DFT results

crystal  space group  system  method  calculated band gap [eV]  expt.
foordite (tin niobate)  -  -  r2SCAN+D3(BJ)-ATM  1.93  optical gap = 2.3 eV (powder, diffuse reflectance)
Au₂ZnGeTe₄  I-4, no. 82  -  BEEF-vdW  0.00  -
ordered In₀.₅Ga₀.₅N  P-4m2, no. 115  under biaxial strain of -1% in the (100) plane  r2SCAN  0.66  In0.5Ga0.5N (alloy, wurtzite, P63mc): band gap = 1.75 eV (film, 295 K, optical absorption)
Ga₂O₃ (gallium oxide)  R-3, no. 148  -  PBEsol  2.69  Ga2O3 (γ, defect spinel): band gap = 5.0 eV
Cs₂LiInCl₆  P-3m1, no. 164  uniaxial [1-100] strain of +1.5%, laterally clamped  DD-r2SCANH+SOC  7.19  -
ordered Cs₀.₅Rb₁.₅PdTe₂  C2, no. 5  -  PBEsol+DMFT  0.72  -
MoPt₂Au₂  P-3m1, no. 164  -1% strain applied along the [1-100] axis  PBEsol+DMFT  0.00  -
InNbO4  Cmcm  -  M05-2X  8.13  -
spinel zinc indate  -  -  r2SCAN  1.92  -
ordered Al₁.₅Ga₀.₅O₃  Pc, no. 7  -1% strain applied along the [010] axis  HSE06  6.39  Al1.5Ga0.5O3 (alloy, R-3c): band gap = 7.88 eV (film, XPS energy-loss onset)
ordered Mg₀.₇₅Zn₀.₂₅O  Pmmm, no. 47  at p = 4 GPa  SCAN+rVV10  3.88  -
Sr₂NH (strontium nitride hydride)  P-3m1, no. 164  -  HISS+SOC  3.00  -
NaLaIn₂I₆  R3, no. 146  -  LAK  2.94  -
Y₂S₃ (yttrium sulfide)  R-3, no. 148  -  HSE12+SOC  3.58  Y2S3 (monoclinic, P21/m): band gap = 2.58 eV
Cu₂CrAlO₄  C2/m, no. 12  -  HSE06  3.50  Cu2CrAlO4 (alloy, R-3m): smallest direct gap = 3.17 eV (film, transmittance)
Na₂LaTlI₆  R3, no. 146  at p = 1 GPa  DD-RSH-CAM  4.54  -